DFT results

[r2SCAN] WAlB (I4₁/amd): net spin moment = 0.00 Bohr magnetons per atom
[r2SCAN] Zr₂O (P-3m1), face: (0 0 1), rich: Zr: minimum surface energy among (001) terminations at the Zr-rich end of the chemical potential range = 1.27 J m⁻², (001) work function (most stable termination, Zr-rich limit) = 4.16 eV
[r2SCAN] LiBa₂ScSi₂ (P-4m2): density ρ = 3.75 g/cm3, energy relative to competing phases = -7 meV/atom, cohesive energy (E_coh) = 3.70 eV/atom
[r2SCAN+U+rVV10] columbite-type NiV₂O₆: density ρ = 4.86 g/cm3, energy relative to competing phases = -15 meV/atom
[r2SCAN] KCu₃S₂ (P-3m1), neutral V_Cu defect: total magnetic moment change ΔM upon vacancy formation = 0.00 Bohr magnetons
[HSE06, on the structure from r2SCAN+rVV10] NaSnP (P6₃mc): ε∞ (HSE06) = 8.97
[r2SCAN] (11-20)-oriented CdZnSeS surface (R3m): specific surface energy = 0.28 J m⁻²
[HSE06] BaCu₂TiS₄ (P3₁21): heat of formation = -1.30 eV/atom
[r2SCAN+rVV10] KLiO (Cmce): average volume per atom = 14.2 Å³ per atom
[DD-r2SCANH with spin-orbit coupling] LaBe₃H₉ (P1): calculated bandgap = 5.64 eV
[r2SCAN] Ni₂GaGe (P2₁): average volume per atom = 12.4 Å³ per atom
[r2SCAN+rVV10] KLaTe₂ (R-3m): shear modulus = 17 GPa, modulus of elasticity in tension = 43 GPa
[r2SCAN] Hf₃Ni₄Si₄ (Immm): shear modulus = 121 GPa, modulus of elasticity in tension = 300 GPa
[r2SCAN] Mg₂Cu (I4/mcm): heat of formation = -0.09 eV/atom [experimental value: Mg2Cu (Fddd): formation enthalpy -29.41 kJ/mol (calorimetry)]
[r2SCAN] PdTi4Te8 (P3m1): density ρ = 6.18 g/cm3, energy relative to competing phases = 46 meV/atom, cohesive energy (E_coh) = 3.90 eV/atom, density of states at the Fermi energy = 0.29 per eV per atom
[r2SCAN] NiIr₂Zn₂Ge₂ (P4/mmm): average volume per atom = 14.2 Å³ per atom
[r2SCAN] K₂Hf₄Sb₄ON (P4/mmm): net spin moment = 0.00 Bohr magnetons per atom
[r2SCAN] Y₃BiO₆ (R-3): energy gain on self-trapping of an excess electron = 1.02 eV, electron polaron level below the CBM = 2.41 eV, small electron polaron binding energy on a metal or metalloid site = 1.02 eV
[r2SCAN] ZnB₆N₆ (P-1): density ρ = 2.19 g/cm3, energy relative to competing phases = 79 meV/atom, cohesive energy (E_coh) = 6.37 eV/atom
[r2SCAN] Pt2CuIn (P4/mmm): net spin moment = 0.00 Bohr magnetons per atom
[r2SCAN+rVV10] Cs₂Ca₆Au₂PbSb₃ (P4mm): elongation of the equilibrium crystal habit = 1, flatness of the crystal's equilibrium form = 3.26, dominant facet family's share of the equilibrium crystal shape (ECS) area = 58 %, area-averaged γ of the equilibrium crystal shape (ECS) = 0.35 J m⁻², formation energy ΔEf for a 5 nm crystallite = -0.757 eV/atom, sphericity of the Wulff shape = 0.74
[r2SCAN+rVV10] (001)-oriented SnSbTe₃ surface (P2₁/m): specific surface energy = 0.18 J m⁻²
[r2SCAN+rVV10] Al₂Si₂B₂O₅N₂(PO₄)(OH) (P1) (remark: no self-trapped carrier was found): self-trapped hole (STH) binding energy = 0.00 eV
[r2SCAN+U+rVV10] (211)-oriented TlCu₂O₄ surface (I4₁/a): specific surface energy = 1.24 J m⁻²
[r2SCAN] Ti₂B₃ (Cmcm): elongation of the equilibrium crystal habit = 1.01, flatness of the crystal's equilibrium form = 1.25, dominant facet family's share of the equilibrium crystal shape (ECS) area = 45 %, area-averaged γ of the equilibrium crystal shape (ECS) = 3.03 J m⁻², formation energy ΔEf for a 5 nm crystallite = -0.798 eV/atom, sphericity of the Wulff shape = 0.92
[r2SCAN+rVV10] IrOsSbTeSeS (P21): bulk modulus = 157 GPa
[r2SCAN] (301)-oriented CaAl₂S₄ surface (Pnma): ionisation energy = 6.14 eV
[r2SCAN+D4] (210)-oriented ErCl₂ surface (F-43m): work function = 2.98 eV
[r2SCAN] Sc₂HgB₃ (P-3m1): heat of formation = -0.73 eV/atom
[r2SCAN] L12 MnPt₃ (Pm-3m): density ρ = 17.79 g/cm3, energy relative to competing phases = -40 meV/atom, cohesive energy (E_coh) = 5.56 eV/atom, density of states at the Fermi energy = 0.72 per eV per atom
[r2SCAN+rVV10] CsBe₈Hf₈Te₈ (P2/m): average volume per atom = 24.7 Å³ per atom
[r2SCAN+rVV10] Lu₃Pd (Pnma): heat of formation = -0.48 eV/atom